DFT results

AgAuSiSSe2 (#4)
functional: SOGGA11-X
remark: doubtful: the cells may differ in a second way, such as a distortion that only some of them made, so their differences needn't come from the stated change
calculated smallest direct gap: 4.735 eV

P8Se11O (#1)
functional: DFT (r2SCAN)
calculated band gap: 2.04 eV

FePd4Au (#47), magnetic configuration: parallel
functional: DFT (LDA)
net moment: 0.69 μB/atom

Au6PNbS8 (#115)
functional: hybrid DFT (HSE06)
calculated smallest direct gap: 1.367 eV

zinc selenide (ZnSe) (#136), ε_biax = +1.5% in the (100) plane
functional: DFT (LDA)
hole mass (harmonic mean over directions): 0.350 m_e
measured: unstrained ZnSe (zincblende, F-43m): hole mass = 0.6 m_e

LaInSe2 (#160)
functional: PET-OMAD-S (machine-learned potential)
shear modulus (Hill average): 10.41 GPa
Young's modulus (Hill average): 28.54 GPa
elastic constant C11: 49.91 GPa
elastic constant C12: 35.48 GPa
elastic constant C13: 28.84 GPa
elastic constant C33: 46.26 GPa

zinc-blende mercury sulfide
functional: DFT (LDA)
volume: 25.1 Å³/atom
measured: volume = 25.05 Å³/atom (diffraction)

PbCdSn2Se4 (#69)
functional: DFT (PBEsol)
volume: 25.9 Å³/atom